Simulation summary

| crystal | symmetry | case | experimental value | functional | volume [A^3/atom] |
|---|---|---|---|---|---|
| V2MoSe6 | P-6m2, No. 187 | - | - | r2SCAN+rVV10 | 21.3 |
| MgAg2SnSe4 | I-42m | -1.5% biaxial strain in the (110) plane | - | PBEsol | 26.4 |
| FeCo2Ni9 | P4/mmm | at 4 GPa | - | EAM (force field) | 10.8 |
| 1T-titanium diselenide | - | - | volume = 21.60 Å³/atom (diffraction) | r2SCAN+rVV10 | 22.1 |
| TlTeS | P21/c, No. 14 | - | - | PET-OMAD-S (machine-learned potential) | 27.7 |
| Mn4NiIr3 | I4/mmm, No. 139 | - | - | r2SCAN | 13.7 |
| Pd2AgCu2In | P-6m2 | at 16 GPa | - | PET-OMat-S (machine-learned potential) | 14.1 |
| Au2InGa2 | P63/mmc | +3% uniaxial strain along [0001] | - | rev-vdW-DF2 | 21.0 |
| hexagonal dichromium nitride | - | - | volume = 9.97 Å³/atom (diffraction) | PET-OMat-S (machine-learned potential) | 9.6 |
| Sc6Mn3AlGa2C3 | C2/m, No. 12 | uniaxial strain ∥ [100]: -2.4% | - | PBEsol | 14.6 |
| NaLiGe2Cl6 | R3, No. 146 | - | - | MACE-MPA-0 (machine-learned potential) | 28.7 |
| LaCu2BiO2Se2 | P4mm, No. 99 | - | - | MACE-MPA-0 (machine-learned potential) | 18.1 |
| Cu2CdGeTe4 | I-4, No. 82 | - | - | PBEsol | 28.1 |
| InCu2Sb | P21/m, No. 11 | - | - | r2SCAN | 18.4 |
| Zr6RuCd2 | P-62m, No. 189 | - | - | HSE06 | 21.7 |
| Co4Ga3Al | R-3m, No. 166 | pressure: 3 GPa | - | HSE06 | 11.2 |